Calculated properties

| crystal | space group | system | theory | remark | result | experiment |
|---|---|---|---|---|---|---|
| Al2AsSb | P3m1 | - | PET-OMat-S+D3(BJ) (machine-learned potential) | - | volume 25.9 Å3/atom | - |
| B1 vanadium carbide | - | - | DFT (PBE) | - | volume 9.0 Å3/atom | volume = 9.14 Å³/atom (diffraction) |
| MgZnO2 | P-4m2 | - | DFT-LDA | doubtful: it includes the strain energy of another functional's geometry | formation enthalpy -2.28 eV atom⁻¹ | - |
| Sb2AlP3 | Cc | same cell size and shape as In2AlP3 | r²SCAN+rVV10 | - | density of states within about 0.4 eV of the Fermi energy 0.324 states/eV per atom | - |
| In2GaAs3 | Cm | - | DFT (PBE) | doubtful: it includes the strain energy of another functional's geometry | formation enthalpy -0.25 eV atom⁻¹ | - |
| Sc3RuIr2P3 | Amm2 | - | DFT-LDA | - | calculated bandgap energy 0.00 eV | - |
| hexagonal yttria | P-3m1 | - | r2SCAN meta-GGA | doubtful: it includes the strain energy of another functional's geometry | ΔE (vs. Ia-3 phase) 55.55 meV atom⁻¹ | - |
| Hf2SSe3 | P3m1 | -2% biaxial strain in the (0001) plane | MACE-MPA-0+D3(BJ) (machine-learned potential) | - | volume 22.6 Å3/atom | - |
| TiTaRu4 | F-43m | - | DFT (PBE) | - | mass per unit volume 11.31 g/cm³; mean nearest-neighbor separation 2.683 Å; cell parameter a 7.190 Å; mean distance d_avg of the 6 nearest atoms from the Ru site 2.542 Å | - |
| Ge2Sn | P3m1 | under biaxial strain of -0.75% in the (0001) plane | GFN1-xTB (tight binding) | - | strain energy per atom 1.107 meV atom⁻¹; direction-averaged in-plane stress σip (positive for tension) -0.758 GPa | - |
| PdSeS | Pca21 | - | rVV10 | - | bulk modulus B 46 GPa | - |
| Mg2GeHfO6 | Cc | - | DFT-LDA | - | effective mass of electrons 0.41 m_0 | - |
| LaYLu2O6 | Pm | [100] axis strained uniaxially by -2% | DFT (PBEsol) | - | volume 13.5 Å3/atom | - |
| H12CuSnN2O6 | P-1 | (100)-plane biaxial strain: +3%, cell clamped out of plane | rev-vdW-DF2 | doubtful | hole eff. mass (directional harmonic avg.) 4.029 m_0 | - |
| neodymium aluminate perovskite | R-3c | - | MACE-MPA-0 (machine-learned potential) | - | volume 10.9 Å3/atom | volume = 10.69 Å³/atom (diffraction) |
| GaAlBN3 | P3m1 | - | r²SCAN0 | - | calculated bandgap energy 5.19 eV | - |
| pyrargyrite (silver thioantimonite) | - | under biaxial strain of +1.2% in the (0001) plane | DFT-LDA | - | cell parameter a 10.57 Å; unit-cell parameter c 8.897 Å; mass per unit volume 6.273 g/cm³; mean nearest-neighbor separation 2.406 Å; shortest Ag–neighbor distance in the first coordination shell 2.389 Å; longest Ag–neighbour distance in the first coordination sphere 2.632 Å | unstrained Ag3SbS3 (R3c): density = 5.85 g/cm³; unstrained Ag3SbS3 (pyrargyrite, R3c): a = 11.06, c = 8.73 Å |
| Ba2ZnS3 | Pnma | - | HSE06@PBE | - | calculated bandgap energy 2.99 eV | band gap = 3.18 eV (powder, optical absorption spectrum) |
| ZrTi2N3 | P-3m1 | - | DFT (PBE) | - | density of states within about 0.2 eV of the Fermi energy 0.353 states/eV per atom | - |
| titanium nitride | - | [001] axis strained uniaxially by -1% | PET-OMat-S (machine-learned potential) | - | lowest zone-centre optic mode frequency (negative when imaginary) 479.9 cm-1 | - |
| Sr4IBr7 | Cm | - | r2SCAN meta-GGA | - | volume 39.4 Å3/atom | - |
| boron nitride | - | 2D sheet | DFT-LDA | - | lowest zone-centre optic mode frequency (negative when imaginary) 827.2 cm-1 | - |
| InGaSb2 | Pmc21 | - | PET-OMat-S+D3(BJ) (machine-learned potential) | - | arithmetic mean of the Voigt and Reuss shear moduli 22.07 GPa; Young's modulus (Voigt–Reuss–Hill average) 56.76 GPa; VRH Poisson's ratio 0.286; Vickers hardness HV from an empirical formula 3.332 GPa; vL (polycrystal) 3.633 km/s; polycrystalline transverse sound velocity 1.988 km/s | - |
| PbHgBr4 | - | sheet, on the lattice of CdHgBr4 | HSE06@PBE | - | conduction band minimum below the vacuum level 4.31 eV | - |
| Sc3GaAl2N6 | Amm2 | - | DFT (PBEsol) | - | volume 11.7 Å3/atom | - |
| Cd2V2O7 | C2/m | -3.6% biaxial strain in the (001) plane | DFT (PBEsol) | doubtful | hole eff. mass (directional harmonic avg.) 1.486 m_0 | - |
| Cd3B2Ge3C2 | P-6m2 | at 1.5 GPa | r2SCAN meta-GGA | - | density of states within about 0.2 eV of the Fermi energy 0.315 states/eV per atom | - |
| CdHg3Br8 | P-42m | - | PBEsol+D3(BJ) | - | hole eff. mass (directional harmonic avg.) 0.722 m_0 | - |
| Li4SrSe2Br2 | P4/mmm | - | DFT (PBE) | doubtful | effective mass of electrons 0.68 m_0 | - |
| hexagonal-diamond germanium | - | [11-20] axis strained uniaxially by +0.8% | GFN1-xTB (tight binding) | without LO-TO splitting | highest phonon wavenumber at q = 0 (without LO–TO splitting) 230 cm-1 | unstrained Ge (4-layer polytype, P63/mmc): highest zone-centre phonon = 299 cm⁻¹ (powder, Raman) |
| Ge3Si3N8 | P-6 | at 10 GPa | DFT (PBE) | - | cell parameter a 7.758 Å; unit-cell parameter c 2.974 Å; mass per unit volume 4.438 g/cm³; mean nearest-neighbor separation 1.751 Å; shortest Si–neighbor distance in the first coordination shell 1.721 Å; longest Si–neighbour distance in the first coordination sphere 1.740 Å | - |
| Ga2S2Te | I41md | under biaxial strain of +1.2% in the (001) plane | DFT (PBEsol) | - | calculated bandgap energy 2.02 eV | - |